Calculated properties

crystal & symmetry & system & lab value & method & remark & result \\
\hline
BaCN$_{2}$ & R-3m & - & BaCN2 (orthorhombic, Pn21a or Pnma): density = 3.11 g/cm³ (single crystal, X-ray density, X-ray diffraction) & r²SCAN & - & mass per unit volume 3.603 g/cm3; average nearest-neighbor distance 1.629 Å; length of lattice vector a 4.299 Å; c 15.32 Å; average Ba-site bond length (6 nearest neighbors) 2.811 Å \\
Ti$_{2}$Pt$_{2}$S$_{6}$TeSe & Cm & - & - & PBEsol0 & - & calculated energy gap 1.28 eV \\
K$_{2}$MgZnSTe$_{2}$ & Cm & - & - & PET-OMat-S (machine-learned potential) & without LO-TO splitting & highest optical phonon frequency at Γ 368 cm⁻¹ \\
Y$_{2}$PtIn & P4/mmm & - & - & PET-OMAD-S (machine-learned potential) & - & shear modulus (VRH average) 25.08 GPa; modulus of elasticity (Hill average) 67.68 GPa; elastic constant C$_{11}$ 111.8 GPa; elastic constant C$_{12}$ 56.77 GPa; elastic constant C$_{13}$ 68.89 GPa; elastic constant C$_{33}$ 75.43 GPa \\
HfCoZn & Cmcm & - & - & r²SCAN & - & average volume per atom 14.8 Å3/atom \\
Nb$_{5}$Fe & P4/mmm & under biaxial strain of +1.6% in the (001) plane, other dimensions fixed & - & PBEsol & - & net spin moment 0.09 μB per atom \\
KLaO2 & R-3m & at 5 GPa & KLaO2 (R-3m) at ambient pressure: volume = 18.49 Å³/atom (diffraction) & r²SCAN & - & average volume per atom 17.4 Å3/atom \\
Mo$_{3}$Al$_{2}$ & P4/mbm & - & - & r²SCAN & - & mass per unit volume 7.474 g/cm3; average nearest-neighbor distance 2.530 Å; length of lattice vector a 6.740 Å; c 3.344 Å; avg. 1NN shell distance (Mo site) 2.615 Å \\
InGaSe$_{2}$ & I4/mcm & using the InGaTe$_{2}$ cell parameters & - & LDA & doubtful & lowest Γ-point phonon frequency excluding acoustic modes (imaginary reported as negative) -45.72 cm⁻¹ \\
Ga$_{2}$Al$_{2}$N$_{3}$As & P3m1 & biaxial ε$_{∥}$ = +3%, (0001) plane & - & PET-MAD-S 1.6 (machine-learned potential) & - & lowest Γ-point phonon frequency excluding acoustic modes (imaginary reported as negative) 82.44 cm⁻¹ \\
Ta$_{3}$AgAu$_{2}$ & C2/m & - & - & PET-OMat-S (machine-learned potential) & - & E$_{form}$ 0.08 eV per atom \\
YCdIn$_{2}$ & C2/m & - & - & HSEsol+SOC & - & average volume per atom 23.1 Å3/atom \\
MgZn$_{3}$S$_{3}$Se & Amm2 & biaxial ε$_{∥}$ = -3%, (001) plane & - & PET-OMAD-S (machine-learned potential) & - & average volume per atom 20.3 Å3/atom \\
ZrRhNiZn & F-43m & - & - & LDA & - & E$_{form}$ -0.55 eV per atom \\
MgCd$_{5}$S$_{6}$ & R3 & - & - & r²SCAN & without LO-TO splitting & highest optical phonon frequency at Γ 331 cm⁻¹ \\
ScAlGe & P2$_{1}$/m & - & - & HSE06 & - & DOS within ~0.4 eV of E$_{F}$ 0.269 states/eV per atom \\
TcNiPdSe$_{6}$ & P312 & - & - & PBEsol+SOC & doubtful: a missing or small moment may come from starting with too little spin, or none & DOS within ~0.2 eV of E$_{F}$ 0.849 states/eV per atom; maximum local spin moment 0.058 μ_B; maximum absolute local orbital moment 0.002 μ_B \\
Ti2GaN & P63/mmc & - & - & MS2 & - & DOS within ~0.2 eV of E$_{F}$ 0.395 states/eV per atom \\
CdZn$_{2}$HgSeTe$_{3}$ & Cm & under biaxial strain of +2% in the (001) plane, other dimensions fixed & - & PET-OMAD-S+D3(BJ) (machine-learned potential) & - & elastic strain energy 7.205 meV atom⁻¹; ⟨σ$_{∥}$⟩ (tension positive) 1.951 GPa \\
SeOF$_{2}$ & Pca2$_{1}$ & - & - & HSE06+D3(BJ) & - & lowest Γ-point phonon frequency excluding acoustic modes (imaginary reported as negative) 43.08 cm⁻¹ \\
Na$_{2}$PbCdCl$_{6}$ & R3 & [1-100] axis strained uniaxially by +0.5% & - & HSE06 & - & calculated energy gap 4.57 eV \\
CdGaAlSSe$_{3}$ & P1 & biaxial ε$_{∥}$ = -1%, (001) plane & - & HSE12 & - & calculated smallest direct gap 3.330 eV; elastic strain energy 0.738 meV atom⁻¹; ⟨σ$_{∥}$⟩ (tension positive) -0.473 GPa \\
Ca2Y4Pt5Au & I4/mmm & - & - & PET-MAD-S 1.6 (machine-learned potential) & - & transverse acoustic velocity v$_{T}$ in polycrystalline form 1.819 km s⁻¹; θ$_{D}$ from elastic constants 217.0 K \\
InAlB$_{2}$N$_{4}$ & Pm & [001] axis strained uniaxially by -2.25% & - & vdW-DF-cx & - & calculated energy gap 2.55 eV \\